Simulation summary

When a neutral Al-on-Cu antisite (site 1 of 2) in Cu3AlS4 (space group I-42m) (40-atom cell) is calculated with HISS, the DOS within ~0.4 eV of EF is 0.455 states/eV per atom.
We ran r2SCAN+SOC on a neutral arsenic-on-phosphorus antisite (AsP) in Sc2PAs (space group No. 123) (32 atoms per supercell) and found that its DOS within ~0.4 eV of EF is 0.108 states/eV per atom.
We ran WC on a (0001)-oriented surface of ZrTi6Ge4 (space group No. 166) (7.0 Å thick layer) (remark: doubtful: it includes the strain energy of another functional's geometry) and found that its surface formation energy is 2.00 J/m².
When Ta2MoFe (space group No. 225) is calculated with r2SCAN (remark: doubtful), the average electron speed at the Fermi level is 3.921 10⁵ m/s.
When a neutral B vacancy (site 1 of 2) in InAlB2N4 (space group Pm) (32-atom cell) is calculated with r2SCAN, the total spin magnetic moment of the cell is 3 μB and the maximum spin magnetic moment on a single atom is 0.527 μB.
When a (0001)-oriented surface of Hf2CuZn6 (space group No. 164) (11.1 Å thick layer) is calculated with r2SCAN+D3(BJ)-ATM+SOC, the DOS within ~0.2 eV of EF is 0.788 states/eV per atom.
When SrPb4Se2S3 (space group No. 71) is calculated with r2SCAN, the enthalpy of formation is -1.01 eV atom⁻¹.
When Sr2MnSi2O7 (space group No. 113) is calculated with PBEsol+DMFT, the largest paramagnetic-state d-shell local moment at long times is 4.836 μB and the max. instantaneous d moment is 4.853 μB.
We ran HSEsol on a (110)-oriented film of Pb3S2I2 (ca. 12 Å thick, in the ordered crystal's own setting, outermost Pb sites occupied by Sn) and found that its calculated electronic band gap is 2.42 eV.
When a (010)-oriented surface of Sc6IrCo5 (space group No. 65) (6.6 Å thick layer) is calculated with HSE06 (remark: doubtful), the electron work function is 3.90 eV.
We ran HSE06 on a (110)-oriented film of MnFeAl2 (around 8 angstroms thick, outermost aluminum swapped out for indium) and found that its magnetic moment per atom is 1.49 Bohr magnetons per atom.
As measured, LaAgSb2 (P4/nmm) has a = 4.39, c = 10.84 Å (tetragonal high-temperature phase). We ran r2SCAN on LaAgSb2 (space group No. 129) and found that its cell length a is 4.405 Å, its lattice constant c is 11.06 Å, its mass density is 7.587 g/cm3, its average nearest-neighbor distance is 3.039 Å and its shortest interatomic contact is 2.878 Å.